Calculated properties

- Ta₇Mo (space group P4/mmm, No. 123), biaxially strained by +1% in the (001) plane: EAM (force field) volume 17.8 Å3/atom
- Hg₃Mg₅S₇Se (space group P3m1, No. 156), biaxially strained by -2% in the (0001) plane: r²SCAN volume 23.8 Å3/atom
- Sc₃AlN₄ (space group P2₁/m, No. 11): GGA-PBEsol volume 10.5 Å3/atom
- Ti₂InN (space group P6₃/mmc, No. 194), biaxially strained by +3% in the (0001) plane: MS-PBEl volume 14.9 Å3/atom
- Yb₃InN₂ (space group P6₃/mmc, No. 194): GGA-PBEsol volume 18.7 Å3/atom
- Ca3SiO (space group Imma), +0.5% uniaxial strain along [010]: PET-OMat-S (machine-learned potential) volume 21.2 Å3/atom [expt.: unstrained Ca3SiO (Pnma): volume 20.98 Å³/atom (diffraction)]
- Pb₄SSe₃ (space group Cmmm, No. 65): GGA-PBEsol volume 27.6 Å3/atom
- In2ZrCl6 (space group P-31m): r²SCAN+rVV10 volume 31.6 Å3/atom
- WSi₂ (space group Pnma, No. 62), biaxially strained by -1.6% in the (001) plane: PET-OMat-S (machine-learned potential) volume 14.0 Å3/atom [expt.: unstrained WSi2 (I4/mmm): volume 13.48 Å³/atom (diffraction)]
- As₂O₃ (space group R3m, No. 160), uniaxial strain ε = -3% along [1-100]: PET-OMat-S+D3(BJ) (machine-learned potential) (remark: doubtful: it relaxed to a cell whose proportions differ from the given one's by over 8%) volume 17.8 Å3/atom [expt.: unstrained As2O3 (P21/c): volume 15.30 Å³/atom (diffraction)]
- Nb₂TiWC₄ (space group P3m1, No. 156): vdW-DF3-opt2 volume 12.6 Å3/atom
- C₁₈H₈N₄O₂ (space group C2/m, No. 12): vdW-DF3-opt2 volume 9.4 Å3/atom [expt.: volume 10.04 Å³/atom (296 K, diffraction)]
- NaFeF₃ (space group Cmcm, No. 63), uniaxial strain ε = -2% along [010]: DFT-LDA volume 10.7 Å3/atom [expt.: unstrained NaFeF3 (Cmcm): volume 11.95 Å³/atom (300 K, diffraction)]
- TiCuB (space group P-3m1): r²SCAN-L volume 11.6 Å3/atom
- Pb₄SSe₂Te (space group C2/m, No. 12), biaxially strained by -1.5% in the (001) plane: r²SCAN volume 29.5 Å3/atom
- Co₂Pd₂SbAs (space group P4mm, No. 99): r²SCAN volume 14.9 Å3/atom
- Au8Ag (space group I4/mmm), -1% uniaxial strain along [110]: EAM (force field) volume 17.2 Å3/atom
- Cu₅PO₄Te (space group P4/nmm, No. 129): r²SCAN volume 13.1 Å3/atom
- Zr₂TiPt₄Si₄ (space group Immm, No. 71), uniaxial strain ε = +2.4% along [010]: r²SCAN volume 16.2 Å3/atom
- In₃Al₂B₂N₇ (space group I4mm, No. 107), under an applied pressure of 3 GPa: r²SCAN volume 10.1 Å3/atom
- Sn₇SiC₄ (space group P3m1, No. 156): r²SCAN volume 21.9 Å3/atom
- Sr₂TeSe₂ (space group I4/mmm, No. 139): r²SCAN volume 31.2 Å3/atom
- Ir₃AgCu₂ (space group P3m1, No. 156), biaxially strained by +1% in the (10-10) plane: GGA-PBEsol volume 13.9 Å3/atom
- Ba₃HfMn₂O₉ (space group P-3m1, No. 164): GGA-PBEsol volume 12.3 Å3/atom